ZrGaSi (zirconium gallium silicide) (P-6m2, hexagonal) | r2SCAN | mean atomic volume 17.1 A^3/atom
Rb2Li2PbO4 (rubidium lithium lead oxide) (C2/m, monoclinic) | optB88-vdW | mean atomic volume 15.1 A^3/atom
Mo-W-Ir-Cu compound MoW3Ir2Cu2 (C222, orthorhombic) | HSE06 | mean atomic volume 14.2 A^3/atom
HfZr2TiO8 (hafnium zirconium titanium oxide) (Pm, monoclinic), (001) in-plane biaxial strain of +1% | r2SCAN | mean atomic volume 20.0 A^3/atom
Tl2Se (P-3m1) | r2SCAN-L | mean atomic volume 34.3 A^3/atom
Pt2Si (platinum silicide) (I4/mmm, tetragonal) | HISS | mean atomic volume 15.1 A^3/atom [measured: volume = 15.49 Å³/atom (diffraction)]
SnS2 (tin sulfide) (Ibam, orthorhombic) | PET-OMAD-S+D3(BJ) (machine-learned potential) | mean atomic volume 26.0 A^3/atom
CsSnCl3 (Pnma) | HSE06 | mean atomic volume 33.5 A^3/atom [measured: CsSnCl3 (Pm-3m): volume = 33.35 Å³/atom (diffraction)]
SrAgI2Br (C2, monoclinic) | PBEsol | mean atomic volume 34.6 A^3/atom
Y-Zn-Pd compound Y2ZnPd3 (R-3m, rhombohedral) | PBEsol | mean atomic volume 18.1 A^3/atom
W-Cu-Al compound WCuAl (P3112, trigonal) | PBEsol | mean atomic volume 14.1 A^3/atom
ordered Zr0.5Ti0.5Au4 (P4/m, tetragonal) | PET-OMat-S (machine-learned potential) | mean atomic volume 17.8 A^3/atom